Experiment gives Os (P63/mmc) a resistivity of 8.1 μΩ cm (polycrystal, 273 K, handbook value), a resistivity of 9.5 μΩ cm (hexagonal close packed, 293 K) and an electron–phonon coupling constant of 0.4. DFT-PBEsol gives hcp Os a lowest optical phonon at the zone centre (negative if imaginary) of 168.6 cm⁻¹, a resistivity from phonons at 300 K (in the basal plane) of 8.040 μΩ cm, a resistivity from phonons at 300 K (along c) of 5.384 μΩ cm, an electron-phonon coupling constant λ of 0.412 and an electrons' mean free path at 300 K of 8.689 nm. DFT-PBEsol predicts that CaCdC2O6 [R-3, rhombohedral] has a volume of 11.8 Å³/atom. BLYP gives Hf2Ge [I4/mcm] (-2.4% biaxial strain in the (001) plane) a volume of 19.6 Å³/atom. Measurements on BaF2 (fluorite, Fm-3m) at ambient pressure find a highest zone-centre phonon of 240.9 cm⁻¹ (single crystal, 300 K, Raman spectroscopy). PET-OMAD-S (machine-learned potential) gives cubic BaF2 [Fm-3m, cubic] (at 8 GPa) (remark: without LO-TO splitting) a top optical phonon of 283 cm-1.